{"formula": "Hf2HF", "sg": "P-4m2", "case": "at 6 GPa", "xc": "PET-OMat-S (machine-learned potential)", "volume [Å³ per atom]": 13.3}
{"formula": "PtPdGeSi", "sg": "Pm", "xc": "PBEsol", "volume [Å³ per atom]": 15.4}
{"formula": "LaScAl2O6", "sg": "P-3m1", "xc": "r2SCAN", "volume [Å³ per atom]": 11.8}
{"formula": "Ti4Hf4CN7", "sg": "Amm2", "xc": "PBEsol", "volume [Å³ per atom]": 10.6}
{"formula": "Sr2Mn2ZnBi3", "sg": "I4mm", "xc": "SevenNet-0 (machine-learned potential)", "volume [Å³ per atom]": 29.6}
{"formula": "MgIn2Si2", "sg": "P4mm", "xc": "PET-OMat-S (machine-learned potential)", "volume [Å³ per atom]": 25.9}
{"formula": "Ca4Mg7Zn", "sg": "Amm2", "xc": "LDA", "volume [Å³ per atom]": 25.0}
{"formula": "Mo3ReS5Se3", "sg": "P3m1", "xc": "PBE+D3(BJ)", "volume [Å³ per atom]": 18.2}
{"formula": "Sn3Ge5", "sg": "P3m1", "xc": "PBE", "volume [Å³ per atom]": 28.4}
{"formula": "SnOS", "sg": "P2_13", "xc": "PBE", "remark": "doubtful", "volume [Å³ per atom]": 16.3}
{"formula": "Hf3SnO8", "sg": "P4/mmm", "xc": "PBE", "volume [Å³ per atom]": 11.1}
{"formula": "HfZr4C2O3", "sg": "R-3m", "xc": "SevenNet-0 (machine-learned potential)", "volume [Å³ per atom]": 12.7}
{"formula": "1H-CaAlSi", "sg": "P-6m2", "case": "(0001) plane strained biaxially by +1%", "xc": "r2SCAN", "volume [Å³ per atom]": 22.7}
{"formula": "NiCu3", "sg": "I4/mmm", "xc": "r2SCAN", "volume [Å³ per atom]": 11.2}
{"formula": "CsKPb2I6", "sg": "P4/mmm", "xc": "PBEsol", "volume [Å³ per atom]": 48.8}
{"formula": "BaPbO3", "sg": "Imma", "case": "+1% uniaxial strain along [100]", "xc": "r2SCAN", "volume [Å³ per atom]": 15.9, "lab value": "unstrained BaPbO3 (Imma): volume 15.44 Å³/atom (diffraction)"}
{"formula": "CuPt-ordered GaAlAs2", "sg": "R3m", "xc": "PBE", "volume [Å³ per atom]": 23.7}
{"formula": "1T-SnSSe", "xc": "r2SCAN+D3(BJ)", "volume [Å³ per atom]": 24.5}
{"formula": "MgNiO2", "sg": "R-3m", "case": "(0001) plane strained biaxially by +2.4%", "xc": "MACE-MPA-0 (machine-learned potential)", "volume [Å³ per atom]": 10.0}
{"formula": "KSn2NF2", "sg": "P-6m2", "case": "under an applied pressure of 2 GPa", "xc": "PBEsol", "volume [Å³ per atom]": 16.6}
{"formula": "Na4FeNi2O6", "sg": "C2/m", "xc": "PBE+U", "volume [Å³ per atom]": 13.6}
{"formula": "RhCo", "sg": "P-6m2", "xc": "LDA", "remark": "doubtful", "volume [Å³ per atom]": 11.9}
{"formula": "Co2Ni6Si3Ge", "sg": "P3m1", "case": "under an applied pressure of 15 GPa", "xc": "rSCAN", "volume [Å³ per atom]": 10.2}
{"formula": "Mg3ZnS4", "sg": "P-6m2", "xc": "PBEsol", "volume [Å³ per atom]": 20.4}
{"formula": "Bi2CuO4", "sg": "I4/mmm", "xc": "PET-OMat-S (machine-learned potential)", "volume [Å³ per atom]": 14.0, "lab value": "Bi2CuO4 (P4/ncc): volume 14.90 Å³/atom (diffraction)"}
{"formula": "rock-salt InSe", "sg": "Fm-3m", "xc": "rev-vdW-DF2", "volume [Å³ per atom]": 25.9}
{"formula": "CuIn2PS2", "sg": "I-4m2", "case": "at 1.5 GPa", "xc": "PET-OMat-S (machine-learned potential)", "volume [Å³ per atom]": 22.7}
{"formula": "CrPtTe4", "sg": "P2/m", "case": "under an applied pressure of 2 GPa", "xc": "rev-vdW-DF2", "volume [Å³ per atom]": 24.6}
{"formula": "MnFeCo3Ni3", "sg": "P-4m2", "xc": "SevenNet-l3i5 (machine-learned potential)", "volume [Å³ per atom]": 11.0}
{"formula": "Li6Mn2GeF18", "sg": "P321", "xc": "PBE+U", "volume [Å³ per atom]": 10.9}
{"formula": "PdNiSn2", "sg": "Pmc21", "case": "+3% uniaxial strain along [010]", "xc": "PET-OMat-S (machine-learned potential)", "volume [Å³ per atom]": 18.6}
{"formula": "Ta4Ru2C3N3", "sg": "P-62m", "case": "(10-10) plane strained biaxially by -3%", "xc": "PBE", "volume [Å³ per atom]": 10.4}